Simulation summary

Within r2SCAN meta-GGA, Au3Y3Se4S2 (R3, rhombohedral) is found to have a bulk elastic modulus of 49 GPa.
Within DFT-LDA, a wurtzite MgTe(10-10) slab (P63mc, hexagonal) (16.0 Å film) (remark: doubtful: it includes the strain energy of another functional's geometry) is found to have a surface energy per unit area of 0.38 J/m^2.
a C11b TaNi2(110) slab (11.2 Å film) was studied in DFT (PBEsol), where its work function equals 4.84 eV.
A neutral N interstitial defect in Pt8Ge3Si5 (Pm, monoclinic) (32-atom cell) was studied in r2SCAN meta-GGA, where its largest displacement of a host atom equals 0.360 Å.
The (110) surface of Fe-Cu compound FeCu3 (P4/mmm, tetragonal) (5.4 Å film) was studied in DFT (PBE), where its ⟨d_NN⟩ equals 2.509 Å and its z_max − z_min of the slab's atomic positions equals 3.606 Å.
Within DFT (PBEsol), a 4H-Ag(10-10) slab (7.4 Å film) is found to have a density of states within about 0.2 eV of the Fermi energy of 0.267 states/eV per atom.
Within HSE06 hybrid DFT, orthorhombic GeS (Pnma) is found to have a calculated E_g (direct) of 2.017 eV. Measurements on it find a smallest direct gap of 1.6 eV (single crystal, room-temperature absorption).
HfTe2 (P-3m1) was studied in DFT-LDA, where its density of states within about 0.2 eV of the Fermi energy equals 0.305 states/eV per atom and its average electron speed at the Fermi level equals 5.258 10⁵ m/s.
A neutral Os monovacancy in TiOsP (titanium osmium phosphide) (P31m, trigonal) (27-atom cell, from the pure elements) was studied in WC (remark: doubtful: it includes the strain energy of another functional's geometry), where its formation enthalpy equals 0.88 eV.
Ti2ZrCN2 (I4mm) was studied in r2SCAN meta-GGA, where its density of states within about 0.4 eV of the Fermi energy equals 0.311 states/eV per atom.
CuAu-ordered Ga2SbAs (P-4m2) was studied in MACE-MPA-0 (machine-learned potential), where its volume equals 26.7 A^3/atom.
Within HSEsol, a Cl atom occupying an O lattice site (site 2 of 2) in a sheet of MoO2Br2 (12.5% Cl) is found to have an electron affinity (EA) of 6.33 eV.